Calculated properties

Q: What does r²SCAN give for Sr3Pt3Zn in Cmcm?
A: The ε′(633 nm) is -1.8 and the absorptive part ε2 of the complex permittivity for 633 nm light is 11.

Experiment gives CaB6 (Pm-3m) a volume of 10.17 Å³/atom (diffraction).
Task: estimate the r²SCAN result for CaB6 in Pm-3m.
Answer: mean atomic volume 10 A^3/atom

Q: What does r²SCAN give for Hf2NiPtCu2Al2 in P-4m2?
A: The second-order elastic constant C11 is 231 GPa, the second-order elastic constant C12 is 119 GPa, the second-order elastic constant C13 is 150 GPa, the second-order elastic constant C33 is 207 GPa, the second-order elastic constant C44 is 61.4 GPa and the second-order elastic constant C66 is 29.0 GPa.

Q: What does r²SCAN+U give for AcMnTeO6 in Cc?
A: The volume magnetization μ0M is 0.36 T.